Formula, Space group, System, measured, Method, Remark, Result
ordered Ga₀.₅Al₀.₅N, "Pmn2₁, #31", "(100) face, 9.4 Å thick", -, PBE, -, electron affinity 3.38 eV
MnZnO₂, "P6̄m2, #187", -, -, PBEsol, not the ground state, magnetic moment 1.23 μB per atom
ordered GaSe₀.₅S₀.₅, -, "S_{Se}⁰ center in a sheet, supercell size: 36 atoms", -, PBEsol, doubtful, ionization energy 5.93 eV
SnGeBi₄Te₈, "C2/m, #12", "2D sheet, 2L", -, rev-vdW-DF2, -, ionization energy 5.09 eV
As, "Cmce, #64", "2D sheet, 3L", -, LDA, -, cleavage energy 0.46 J/m²
2H-Ge, -, "(101̄1) face, H-passivated thin film, t = 7.8 Å", -, PET-OMAD-S (machine-learned potential), -, surface energy relative to the bulk and H2 molecules 0.342 J/m²
GaAlAsP, "I2₁2₁2₁, #24", -, -, PET-OMat-S (machine-learned potential), -, volume 22.2 Å³ per atom
Al₂O₃, "R3̄, #148", "(112̄0) face, 7.2 Å thick", Al2O3 (phase not stated): mean surface energy 0.905 J/m² (polycrystal), PBEsol, -, surface energy 1.87 J/m²
Heusler MnCo₂Si, -, "(110) face, 3.9 Å thick", -, PBE, -, work function 4.45 eV
Tc, -, "(0001)-oriented slab, ~9 Å thick, outermost Tc replaced by Re", -, PBE, -, work function 5.04 eV
FeCoNi₂B₂, "Fmm2, #42", "(110) face, 7.3 Å thick", -, PBE, -, magnetic moment 0.63 μB per atom
TiO2-II, Pbcn, "Bi substituting for Ti, 1 in 8", "TiO2 (Pbcn): band gap 3.18 eV (powder, nanostructure, valence-loss EELS and UV-VIS diffuse reflectance)", PBEsol, -, calculated widest gap near the Fermi level 1.210 eV; calculated gap between filled and empty levels 0.000 eV
GeSi3O8, Cmmm, "Sb substituting for Si (site 1 of 2), 1 in 6", -, PBEsol, doubtful, net spin moment of the cell 0.248 μB; largest spin moment on one atom 0.081 μB
ZnSiN2, R3m, under -1.6% of biaxial strain in the (0001) plane (on the ordered crystal's own axes), -, PBE, -, lattice constant a 3.040 Å; lattice constant c 15.80 Å
wurtzite CdTe, -, "v_{Te}⁰ center, tellurium-rich, 36 atoms/cell", -, revPBE+D3(BJ), doubtful: it includes the strain energy of another functional's geometry, formation energy 2.43 eV
ordered Hf₀.₇₅Ti₀.₂₅Se₂, "C2/m, #12", -, -, LDA, doubtful: it includes the strain energy of another functional's geometry, formation energy -1.26 eV per atom